Computed values

According to GAM, Nb2Fe3Co (P63/mmc, no. 194) (under an applied pressure of 12 GPa) has an electronic DOS in a window of about ±0.4 eV centered on the Fermi energy of 1.200 states/eV per atom, a spin polarization P close to the Fermi level of -1.17 % and a max. atomic spin moment ms of 2.420 μB. At the LDA level, Zn2SbTi3O8 (R-3m, no. 166) ((10-10) biaxial strain, ε∥ = +2%, ε⊥ = 0) shows a calculated band gap Eg of 0.00 eV. At the PET-OMat-S (machine-learned potential) level, NiRu2Ge2 (P4/mbm) (at 5 GPa) shows an average volume per atom of 13.8 Å3/atom. According to PBEsol, V5Ir (Cmmm, no. 65) (+3% isotropic strain within the (100) plane) has an electronic DOS in a window of about ±0.2 eV centered on the Fermi energy of 0.868 states/eV per atom, an E(ε) − E(0) of 21.50 meV atom⁻¹ and an average of the two in-plane principal stresses (tension taken as positive) of 8.283 GPa. At the PBEsol level, ThTeF2 (Pmmn, no. 59) shows a median of the optical transition energies of 4.445 eV. According to HSE06, V2PdNi3 (P4/mmm, no. 123) has a bulk modulus B of 214 GPa. According to LDA, Mn2NiZnC (P4/mmm) (spins 120° spiral) (remark: doubtful) has an energy relative to the solution from a ferromagnetic initial guess of 19.95 meV per Mn atom. At the PBEsol level, K7Ag5Sb4O16 (P2, no. 3) shows an average volume per atom of 15.3 Å3/atom. According to LDA, SnGeC4 (P3m1) has a heat of formation of 1.20 eV atom⁻¹. According to PET-MAD-S 1.6 (machine-learned potential), BaAu (Pnma, no. 62) (uniaxial strain ε = -0.75% along [010]) has an E(ε) − E(0) of 0.172 meV atom⁻¹ and a uniaxial stress (tension positive) of -0.217 GPa. At the LDA level, InAl7N2Sb6 (Pmm2, no. 25) (cell parameters taken from InAl7N2As6) shows a calculated band gap Eg of 0.00 eV. At the LDA level, C8H6Se2 (P21/c, no. 14) (under an applied pressure of 4 GPa) shows a hole effective mass (harmonic mean over directions) of 1.337 m₀. At the PET-OMat-S (machine-learned potential) level, Mg2RhAl (P63/mmc) shows a bulk modulus B of 83 GPa. According to HSE06, AgBC4N4 (P-43m, no. 215) (-1.6% isotropic strain within the (001) plane) has a calculated band gap Eg of 6.02 eV. At the PET-OMat-S (machine-learned potential) level, RuAuCu4 (Pmmm, no. 47) shows a heat of formation of 0.14 eV atom⁻¹. At the PBEsol level, Cd7ZnSeTe7 (R3m) (+2% biaxial strain in the (0001) plane) shows an E(ε) − E(0) of 5.776 meV atom⁻¹ and an average of the two in-plane principal stresses (tension taken as positive) of 1.431 GPa. According to PET-OMat-S (machine-learned potential), YCoIn (C2/m, no. 12) has an average volume per atom of 21.0 Å3/atom. According to PBEsol+SOC, HfV2Se6 (C2/m, no. 12) has an electronic DOS in a window of about ±0.2 eV centered on the Fermi energy of 0.480 states/eV per atom, a max. atomic spin moment ms of 1.117 μB and a max. abs. orbital moment on a single atom of 0.011 μB. According to r2SCAN+D3(BJ)-ATM, C10H18Br2N4S2Sn (P-1, no. 2) has an average volume per atom of 11.3 Å3/atom. As measured, it has a volume of 11.75 Å³/atom (293 K, diffraction). According to MACE-MPA-0 (machine-learned potential), Pb3O2Br2 (C2/m) has an average volume per atom of 27.6 Å3/atom. In the lab, Pb3O2Br2 (Pnma) shows a volume of 25.20 Å³/atom (diffraction). At the r2SCAN level, BaCu2TiS4 (I222, no. 23) (under an applied pressure of 3 GPa) shows a calculated smallest direct gap of 0.688 eV. According to r2SCAN+D3(BJ), C16H10HgN4O2 (P-1, no. 2) has a longest C bond length in the first coordination shell of 1.459 angstrom. According to TASK, Pb3Cl2Br4 (P-3m1, no. 164) has a me* of 0.75 m₀. At the r2SCAN level, ordered HfTe0.25Se0.75 (C2, no. 5) (-1.6% isotropic strain within the (010) plane) shows an average volume per atom of 20.0 Å3/atom.